Simulation summary

According to DFT (PBEsol), tetragonal GaZnMg4 in I422, tetragonal has a volume of 19.8 Å³ per atom.

At the MACE-MPA-0 (machine-learned potential) level, Hf3ZrMo6Cr2 in R3m shows a volume of 17.3 Å³ per atom.

According to HSE06 hybrid DFT, tetragonal Cu2PdSc2 in I4/mmm, tetragonal has a volume of 16.4 Å³ per atom.

At the EAM (force field) level, orthorhombic Mo3Ta2Ti in Cmm2, orthorhombic shows a volume of 16.7 Å³ per atom.

According to PET-OMAD-S (machine-learned potential), tetragonal BaSr4S5 in I4/mmm, tetragonal has a volume of 27.8 Å³ per atom.

At the DFT (PBEsol) level, orthorhombic GaNi3Ba2 in Pmm2, orthorhombic shows a volume of 22.4 Å³ per atom.

Experimentally, unstrained MoO3 (Pnma) has a volume of 12.69 Å³/atom (diffraction). According to r2SCAN+rVV10, molybdic oxide-II (uniaxial strain ε = +1.5% along [001]) has a volume of 12.5 Å³ per atom.

At the DFT (PBEsol) level, Y2AgGe in Amm2 shows a volume of 23.3 Å³ per atom.

At the optPBE-vdW level, tetragonal SnZnTi2 in I-4m2, tetragonal shows a volume of 17.8 Å³ per atom.

According to LC-ωPBE, rhombohedral Ge2Sn3 in R3m, rhombohedral ((0001) plane strained biaxially by +1.5%) has a volume of 28.6 Å³ per atom.

At the HISS level, tetragonal AlZn2LiSe4 in I-42m, tetragonal shows a volume of 22.7 Å³ per atom.

According to r2SCAN meta-GGA, Sr2La2Ag2SeS5 in Cm has a volume of 25.7 Å³ per atom.

According to r2SCAN meta-GGA, rhombohedral Ir4As4Te3Se in R3, rhombohedral has a volume of 19.4 Å³ per atom.

At the vdW-DF3-opt1 level, rhombohedral RbBrF2 in R-3m, rhombohedral ((0001) plane strained biaxially by -2.25%) shows a volume of 25.8 Å³ per atom.

At the MACE-MPA-0 (machine-learned potential) level, tetragonal Nb2SrSi2C in P4/mmm, tetragonal shows a volume of 17.8 Å³ per atom.

At the DFT (PBEsol) level, rhombohedral Zn5Cd2BeSe8 in R3m, rhombohedral shows a volume of 23.0 Å³ per atom.